DFT results

At the M11 level, 3R-MoSe2 (No. 160) (uniaxial [11-20] strain of -3%, laterally clamped) shows a calculated lowest direct band-gap energy E_dir of 6.308 eV. When unstrained MoSe2 (P63/mmc) is measured, the smallest direct gap is 1.57 eV (300 K, A exciton transition energy, exciton binding not added).
According to DFT-LDA, CsPbGaCl6 (P312) has a calculated lowest direct band-gap energy E_dir of 3.291 eV.
At the rSCAN level, VIrSn (No. 216) shows a calculated lowest direct band-gap energy E_dir of 1.248 eV.
At the GW (G0W0@r2SCAN) level, orthorhombic SnS (No. 62) ((001) in-plane biaxial strain of -1.5%) shows a calculated lowest direct band-gap energy E_dir of 1.755 eV. Experiment gives unstrained SnS (Pnma) a smallest direct gap of 1.23 eV (20 K, photoreflectance).